First-principles data

With PBEsol, we obtain for a neutral Li interstitial in Rb2PtAs2 (space group C2/c) (30-atom cell) (remark: doubtful) a theoretical widest gap near the Fermi level of 0.290 eV.
Calculations on a neutral missing Ni atom in MoNiB2 (space group Pnma) (32-atom simulation cell) with r²SCAN+rVV10 yield a density of states within about 0.4 eV of the Fermi level of 0.282 states/eV per atom.
With DD-r²SCANH, we obtain for GeS2 (germanium disulphide) (space group Fdd2) a theoretical widest gap near the Fermi level of 4.432 eV and a theoretical gap between filled and empty levels of 4.432 eV. In the lab, GeS2 (amorphous) shows an optical gap of 3.15 eV.
With r²SCAN, we obtain for Mg3Zn2Cd4Se9 (space group Cm) a mean distance from Cd to its 4 nearest neighbours of 2.652 Å and a mean distance from Zn to its 4 nearest neighbours of 2.468 Å.
With rev-vdW-DF2, we obtain for Hf3Ru2Ir(110) surface (space group P4/mmm) (thickness t = 9.2 Å) a work function of 4.53 eV.
With SCAN+rVV10, we obtain for UAsTe(100) surface (space group P4/nmm) (thickness t = 4.1 Å) (remark: doubtful: the cells may be in different spin or electronic states, so their differences needn't come from the stated change) a work function of 5.11 eV.
With PBEsol, we obtain for Se substituting for O (next to 1 Ti) in Ruddlesden-Popper Sr2TiO4 (space group I4/mmm) (5% Se) a theoretical widest gap near the Fermi level of 1.499 eV and a theoretical gap between filled and empty levels of 1.499 eV. Measurements on undoped Sr2TiO4 (K2MgF4-type layered perovskite, I4/mmm) find a band gap of 3.46 eV (powder, diffuse reflectance spectroscopy).
With r²SCAN, we obtain for LaZn4(100) surface (space group Cmcm) (thickness t = 12.5 Å) a surface energy of 1.11 J/m2.
With SCAN, we obtain for Zr on the W site (site 1 of 3) in Nb2W5C2N5 (space group P-6m2) (Zr doping level: 6.67%) a density of states within about 0.4 eV of the Fermi level of 0.287 states/eV per atom.
Calculations on Re substituting for Co in TaCo2 (space group Fd-3m) (1 in 16) with r²SCAN (remark: doubtful) yield a net spin moment of the cell of 22.53 μB.
Calculations on MoNi2Si2(100) surface (space group P4/mbm) (thickness t = 6.7 Å) with HISS yield a theoretical band gap of 0.00 eV.
Calculations on Pd3Ag4 (space group Immm) with HSEsol yield a theoretical band gap of 0.00 eV.